{"formula": "In3Ga4SbAs6", "sg": "R3m", "case": "+1% (0001) biaxial strain", "xc": "DFT-PBEsol", "volume [Å^3/atom]": 26}
{"formula": "BaSrTl2I6", "sg": "R3", "xc": "DFT-r2SCAN", "volume [Å^3/atom]": 50}
{"formula": "Ta3NbW2Ag2", "sg": "Pmm2", "case": "external pressure of 12 GPa", "xc": "DFT-HSE06", "volume [Å^3/atom]": 16}
{"formula": "Ta3Bi4", "sg": "I4/mmm", "xc": "DFT-PBEsol", "volume [Å^3/atom]": 25}
{"formula": "Ta4Ru2NiAl9", "sg": "P4mm", "xc": "DFT-HSE06", "volume [Å^3/atom]": 15}
{"formula": "CrTi3C2N2", "sg": "P3m1", "xc": "DFT-r2SCAN", "volume [Å^3/atom]": 10}
{"formula": "Lu3CuO6", "sg": "P-1", "case": "uniaxial strain ε = -3% along [010]", "xc": "DFT-PBEsol", "volume [Å^3/atom]": 12}
{"formula": "FeSn4", "sg": "P4/mcc", "case": "+1% biaxial strain in the (001) plane", "xc": "N12", "volume [Å^3/atom]": 22}
{"formula": "InGe2", "sg": "I4/mmm", "xc": "DFT (LDA)", "volume [Å^3/atom]": 20}
{"formula": "CrPdP", "sg": "P-62m", "case": "ferromagnetic alignment", "xc": "DFT-PBEsol", "volume [Å^3/atom]": 14}
{"formula": "InBN2", "sg": "P-6m2", "xc": "DFT (LDA)", "volume [Å^3/atom]": 14}
{"formula": "Pt2Cu3Au3", "sg": "P2/m", "xc": "MACE-MPA-0 (machine-learned potential)", "volume [Å^3/atom]": 15}
{"formula": "NiAu2CuSn4", "sg": "C2/m", "xc": "SevenNet-l3i5 (machine-learned potential)", "volume [Å^3/atom]": 21}
{"formula": "RhCoInAl", "sg": "F-43m", "xc": "DFT-r2SCAN", "remark": "doubtful: the cells may be in different spin or electronic states, so their differences needn't come from the stated change", "volume [Å^3/atom]": 14}
{"formula": "Nb5C4N", "sg": "R-3m", "case": "at 5 GPa", "xc": "DFT-r2SCAN", "volume [Å^3/atom]": 11}
{"formula": "MgLaFe2Sb2", "sg": "P-3m1", "xc": "PET-OMat-S (machine-learned potential)", "volume [Å^3/atom]": 21}
{"formula": "Sn2Sb2Te3S2", "sg": "Cm", "xc": "DFT-PBEsol", "volume [Å^3/atom]": 30}
{"formula": "ScGaAlN3", "sg": "P3m1", "xc": "DFT-PBEsol", "volume [Å^3/atom]": 10}
{"formula": "WNi3", "sg": "P63/mmc", "case": "+1.2% biaxial strain in the (11-20) plane", "xc": "DFT-PBEsol", "volume [Å^3/atom]": 12}
{"formula": "Nb2Mo2Cr6CoNi", "sg": "P2/m", "xc": "DFT-HSE06", "volume [Å^3/atom]": 13}
{"formula": "ReSnTeS2Se", "sg": "Cm", "case": "-3% (010) biaxial strain", "xc": "DFT-r2SCAN", "volume [Å^3/atom]": 24}
{"formula": "Ti2Pd2GeSi", "sg": "Pmc2_1", "xc": "DFT-r2SCAN", "volume [Å^3/atom]": 15}
{"formula": "HfTi2Te6", "sg": "P-31m", "case": "P-31m ordered phase, 67% dissimilar pairs", "xc": "BEEF-vdW", "volume [Å^3/atom]": 30}
{"formula": "Mg2Hg4SSe5", "sg": "P3m1", "case": "-2% (0001) biaxial strain", "xc": "DFT-PBEsol", "volume [Å^3/atom]": 27}
{"formula": "wurtzite mercuric telluride", "xc": "Stillinger-Weber (force field)", "volume [Å^3/atom]": 34, "observed": "HgTe (F-43m): volume = 33.50 Å³/atom (diffraction)"}
{"formula": "CoGaAl2", "sg": "Cmcm", "case": "-2% (010) biaxial strain", "xc": "DFT-HSE06", "volume [Å^3/atom]": 14}
{"formula": "NiAs-type titanium(II) sulfide", "case": "external pressure of 3 GPa", "xc": "DFT-HSE06", "volume [Å^3/atom]": 14, "observed": "TiS (P63/mmc) at ambient pressure: volume = 15.18 Å³/atom (diffraction)"}
{"formula": "TaCoNi2", "sg": "Amm2", "case": "+3% (001) biaxial strain", "xc": "TM", "volume [Å^3/atom]": 12}
{"formula": "C2Cl4N3P", "sg": "Cmcm", "case": "at 1 GPa", "xc": "r²SCAN+D3(BJ)", "volume [Å^3/atom]": 18}
{"formula": "WMo2Se6", "sg": "P-6m2", "xc": "r²SCAN+rVV10", "volume [Å^3/atom]": 21}
{"formula": "C17H10FN3O2", "sg": "P-1", "case": "at 4.5 GPa", "xc": "r²SCAN+D3(BJ)", "remark": "doubtful: the cell isn't fully relaxed", "volume [Å^3/atom]": 8, "observed": "C17H10FN3O2 (P-1) at ambient pressure: volume = 10.26 Å³/atom (293 K, diffraction)"}
{"formula": "Fe2Rh8Zn2SnPb3", "sg": "I4/mmm", "case": "uniaxial strain ε = -0.8% along [001]", "xc": "DFT-PBEsol", "volume [Å^3/atom]": 15}